With PBEsol, we obtain for manganese at a substitutional site in alpha-Fe (with 6.25% manganese) an a-axis lattice constant of 2.785 Å, an average distance from the dopant site to its 8 nearest neighbors of 2.402 Å and a ΔV_atom/V_atom of -0.261 %.
With PBEsol, we obtain for aluminum incorporated on the silicon sublattice in Ge₂SiN₄ (Imma) (substituted fraction x = 1/4) an a-axis lattice constant of 5.718 Å, a lattice parameter b of 5.727 Å, a c-axis lattice parameter of 8.098 Å, an average distance from the dopant site to its 6 nearest neighbors of 1.986 Å and a ΔV_atom/V_atom of 1.123 %.
With r2SCAN, we obtain for sulfur incorporated on the nitrogen sublattice (next to 3 Si) in Ge₃Si₃N₈ (P-6) (substituted fraction x = 1/16) an a-axis lattice constant of 8.058 Å, a c-axis lattice parameter of 2.997 Å, an average distance from the dopant site to its 3 nearest neighbors of 2.130 Å and a ΔV_atom/V_atom of 6.292 %.
Calculations on N substituting for O in NbOCl3 (P-421m) (12.5% N) with r2SCAN+D3(BJ) yield an a-axis lattice constant of 10.87 Å, a c-axis lattice parameter of 3.874 Å, an average distance from the dopant site to its nearest neighbor of 1.914 Å and a ΔV_atom/V_atom of -0.045 %.
With PBEsol, we obtain for Pb substituting for In (site 5 of 5) in Ni6CuIn5 (Pmm2) (10% Pb) an a-axis lattice constant of 4.242 Å, a lattice parameter b of 5.150 Å, a c-axis lattice parameter of 8.915 Å, an average distance from the dopant site to its 6 nearest neighbors of 2.593 Å and a ΔV_atom/V_atom of 0.659 %.
Calculations on sodium incorporated on the zirconium sublattice in Zr-Fe-Co compound Zr₂FeCo₃ (R-3m) (with 25% sodium) with PBE yield an a-axis lattice constant of 4.984 Å, a c-axis lattice parameter of 11.74 Å, an average distance from the dopant site to its 16 nearest neighbors of 2.920 Å and a ΔV_atom/V_atom of 0.470 %.
With PBE, we obtain for silicon incorporated on the arsenic sublattice in Ag₃AsO₄ (P-43n) (substituted fraction x = 1/4) an a-axis lattice constant of 6.178 Å, an average distance from the dopant site to its 4 nearest neighbors of 1.665 Å and a ΔV_atom/V_atom of -2.566 %.
With PBE+D3(BJ), we obtain for In₂SeS (R3m) an a-axis lattice constant of 3.956 Å and a c-axis lattice parameter of 24.47 Å.
Calculations on Cu₃TeS₃Cl (R3m) with r2SCAN yield an a-axis lattice constant of 7.337 Å and a c-axis lattice parameter of 10.29 Å. Experiment gives it a = 7.35, c = 10.387 Å (diffraction).
Calculations on HfTaSe₂Te₂ (Pm) with PBE+D3(BJ) yield an a-axis lattice constant of 6.332 Å, a lattice parameter b of 3.647 Å, a c-axis lattice parameter of 6.357 Å, a theoretical density of 8.739 g/cc, a ⟨dNN⟩ of 2.680 Å and a β (conventional cell) of 90.01 °.
With PBE, we obtain for Ga substituting for Si in Zr2SnSiO8 (I-4m2) (1 in 4) an a-axis lattice constant of 6.799 Å, a c-axis lattice parameter of 6.534 Å, an average distance from the dopant site to its 4 nearest neighbors of 1.852 Å and a ΔV_atom/V_atom of 1.372 %.
With PBE, we obtain for 3C-SiC (F-43m) an a-axis lattice constant of 4.389 Å. Measurements on it find a = 4.35 Å (fcc).
Calculations on bromine incorporated on the tellurium sublattice (next to 3 Ta) in TaMoSe₂Te₂ (P3m1) (substituted fraction x = 1/8) with r2SCAN+D3(BJ) yield an a-axis lattice constant of 3.471 Å, a c-axis lattice parameter of 13.55 Å, an average distance from the dopant site to its 3 nearest neighbors of 2.707 Å and a ΔV_atom/V_atom of -1.016 %.
With LDA, we obtain for a two-dimensional crystal of GeSb₂SeTe₃ an a-axis lattice constant of 4.112 Å and a vertical distance between the top and bottom atoms of 10.59 Å.
Calculations on a (111)-cut slab of Pd-Cd compound PdCd₃ (thickness: approx. 7 Å) with PBEsol yield an a-axis lattice constant of 5.892 Å, a ⟨dNN⟩ of 2.855 Å and a vertical distance between the top and bottom atoms of 5.098 Å.
With PBE, we obtain for In5NAs4 (R3m) an a-axis lattice constant of 4.224 Å, a c-axis lattice parameter of 51.94 Å, a theoretical density of 5.511 g/cc, a ⟨dNN⟩ of 2.526 Å and a separation of the closest pair of atoms of 2.180 Å.
With PBEsol, we obtain for arsenic incorporated on the germanium sublattice in cadmium copper germanide CdCuGe (Ima2) (substituted fraction x = 1/8) an a-axis lattice constant of 5.052 Å, a lattice parameter b of 6.319 Å, a c-axis lattice parameter of 6.220 Å, an average distance from the dopant site to its 4 nearest neighbors of 2.621 Å and a ΔV_atom/V_atom of 0.200 %.
Calculations on titanium incorporated on the tantalum sublattice in D0a TaNi₃ (substituted fraction x = 1/8) with PBE yield an a-axis lattice constant of 4.233 Å, a lattice parameter b of 5.114 Å, a c-axis lattice parameter of 4.551 Å, an average distance from the dopant site to its 12 nearest neighbors of 2.592 Å and a ΔV_atom/V_atom of -0.505 %.
Calculations on chromium incorporated on the nickel sublattice in nickel telluride NiTe₂ (C2/m) (biaxial ε∥ = -0.75% on (10-10), doping level 1/8) with rev-vdW-DF2 yield an a-axis lattice constant of 6.874 Å, a lattice parameter b of 3.808 Å, a c-axis lattice parameter of 5.083 Å, an average distance from the dopant site to its 6 nearest neighbors of 2.652 Å and a ΔV_atom/V_atom of 0.931 %.
With r2SCAN, we obtain for hafnium incorporated on the vanadium sublattice in orthorhombic CrVO₄ (with 25% hafnium) an a-axis lattice constant of 5.618 Å, a lattice parameter b of 8.372 Å, a c-axis lattice parameter of 5.998 Å, an average distance from the dopant site to its 4 nearest neighbors of 1.926 Å and a ΔV_atom/V_atom of 1.911 %.
With PBE, we obtain for GeSi₃ (P3m1) an a-axis lattice constant of 3.896 Å and a c-axis lattice parameter of 6.436 Å.
Calculations on Ge substituting for C in zinc-blende SnC (F-43m) (1 in 16) with PBEsol yield an a-axis lattice constant of 5.096 Å, an average distance from the dopant site to its 4 nearest neighbors of 2.469 Å and a ΔV_atom/V_atom of 3.909 %.
With r2SCAN, we obtain for yttrium incorporated on the thorium sublattice in FeB-type ThSi (substituted fraction x = 1/16) an a-axis lattice constant of 7.976 Å, a lattice parameter b of 4.112 Å, a c-axis lattice parameter of 5.912 Å, an average distance from the dopant site to its 7 nearest neighbors of 3.080 Å and a ΔV_atom/V_atom of -0.632 %.
Calculations on Ge₃Si (P-4m2) with PBE yield an a-axis lattice constant of 4.024 Å and a c-axis lattice parameter of 5.678 Å.
Calculations on Sn substituting for In (site 2 of 2) in In (P63/mmc) (6.25% Sn) with PBE yield an a-axis lattice constant of 3.397 Å, a c-axis lattice parameter of 11.06 Å, an average distance from the dopant site to its 12 nearest neighbors of 3.380 Å and a ΔV_atom/V_atom of 0.252 %.
Calculations on the scandium gallium aluminum oxide Sc₂GaAlO₆ (R3) with PBEsol yield an a-axis lattice constant of 5.123 Å and a c-axis lattice parameter of 13.47 Å.
Calculations on 2H-MoSe₂ (P6₃/mmc) (ε_biaxial = +3.6%, strain plane (0001)) with rev-vdW-DF2 yield an a-axis lattice constant of 3.396 Å and a c-axis lattice parameter of 12.85 Å. In the lab, unstrained MoSe2 (drysdallite, P63/mmc) shows a = 3.287, c = 12.925 Å.
With PBEsol, we obtain for the strontium zirconium tin oxide Sr₃ZrSn₂O₉ (Cmmm) an a-axis lattice constant of 5.770 Å, a lattice parameter b of 17.31 Å, a c-axis lattice parameter of 4.102 Å, a theoretical density of 5.962 g/cc, a ⟨dNN⟩ of 2.195 Å and a mean bond length at the Sn site for 6-fold coordination of 2.038 Å.
With PBEsol, we obtain for O substituting for N (site 2 of 4) in α-Si3N4 (P31c) (1 in 16) an a-axis lattice constant of 7.838 Å, a c-axis lattice parameter of 5.619 Å, an average distance from the dopant site to its 3 nearest neighbors of 1.818 Å and a ΔV_atom/V_atom of 1.334 %.
Calculations on germanium incorporated on the silicon sublattice in alpha-cristobalite SiO₂ (P4₁2₁2) (substituted fraction x = 1/8) with PBE yield an a-axis lattice constant of 5.090 Å, a c-axis lattice parameter of 7.103 Å, an average distance from the dopant site to its 4 nearest neighbors of 1.749 Å and a ΔV_atom/V_atom of -0.245 %.
With PBEsol, we obtain for phosphorus incorporated on the carbon sublattice (site 1 of 2) in Si₅C₂Ge₃ (Cm) (substituted fraction x = 1/6) an a-axis lattice constant of 6.297 Å, a lattice parameter b of 3.633 Å, an average distance from the dopant site to its 4 nearest neighbors of 2.408 Å and a ΔV_atom/V_atom of 4.281 %.
Calculations on nitrogen incorporated on the oxygen sublattice (site 2 of 6) in tantalum niobium oxide TaNbO₅ (P2/m) (substituted fraction x = 1/20) with PBEsol yield an a-axis lattice constant of 5.709 Å, a lattice parameter b of 3.571 Å, a c-axis lattice parameter of 12.02 Å, an average distance from the dopant site to its 2 nearest neighbors of 1.984 Å and a ΔV_atom/V_atom of 0.651 %.